DFT results

When tetragonal LiLuO2 (I41/amd) is calculated with DFT-r2SCAN, the shear elastic modulus is 66 GPa and the Young's modulus (Y) is 165 GPa.
We ran DFT-r2SCAN on orthorhombic NdGaO3 (Pnma) and found that its shear elastic modulus is 90 GPa and its Young's modulus (Y) is 232 GPa. Experimentally, NdGaO3 (Pnma) has a shear modulus of 92.4 GPa (77 K, ultrasonic elastic constants).
We ran DFT-r2SCAN on ZrGa2 (P4/nmm) and found that its shear elastic modulus is 54 GPa and its Young's modulus (Y) is 140 GPa.
When rhombohedral ZnSc2Ga2O7 (R3m) is calculated with DFT-r2SCAN, the shear elastic modulus is 76 GPa and the Young's modulus (Y) is 201 GPa.
When rhombohedral LaLuO3 (R3c) is calculated with DFT-r2SCAN, the shear elastic modulus is 64 GPa and the Young's modulus (Y) is 166 GPa.
When monoclinic WON (P21/c) is calculated with DFT-r2SCAN, the shear elastic modulus is 120 GPa and the Young's modulus (Y) is 310 GPa.
When cubic Ba2YVO6 (Fm-3m) is calculated with DFT-r2SCAN, the shear elastic modulus is 84 GPa and the Young's modulus (Y) is 214 GPa.
When rhombohedral ZnInGaO4 (R3m) is calculated with DFT-r2SCAN, the shear elastic modulus is 63 GPa and the Young's modulus (Y) is 170 GPa.